First-principles data

| Formula | Case | Functional | Remark | Result | experiment |
|---|---|---|---|---|---|
| (Mg, Hf)-codoped w-AlN with Mg on 16.7% and Hf on 16.7% of cation sites | (0001) thin film under +3% biaxial strain, one quasirandom Al32Mg8Hf8N48 supercell | r2SCAN | not checked against measurements | cell parameter a 3.337 Å; unit-cell dimension along the c axis 4.865 Å | - |
| Heusler SnNi2Li | - | r2SCAN | the lattice has imaginary phonons at 295 K in one or more functionals | unit-cell edge length a 5.9429 Å | a = 5.963 Å (diffraction) |
| orthorhombic (oIII, Pca2_1) Hf0.5Zr0.5O2 with 3.12% of its oxygen sites left vacant without charge compensation | (111) thin film under +2% biaxial strain, one quasirandom Hf16Zr16O62 supercell | r2SCAN | not checked against measurements | cell parameter a 5.311 Å; lattice parameter b 5.099 Å; unit-cell dimension along the c axis 5.092 Å | - |
| zincblende Ga0.75Sc0.25N with 4.17% La cation substitution | unstressed, disorder represented by a single Ga34Sc12La2N48 quasirandom cell | PBEsol | not checked against measurements | cell parameter a 4.628 Å | - |